When vacancy-ordered double perovskite Rb$_2$WCl$_6$ in Fm$\bar{3}$m is calculated with DFT (LDA), the volume is 24 Å³ per atom. As measured, it has a volume of 27.42 Å³/atom (293 K, diffraction). We ran PBE+U on Cu$_3$AsSe$_3$ in R3c and found that its calculated band gap is 0.7 eV.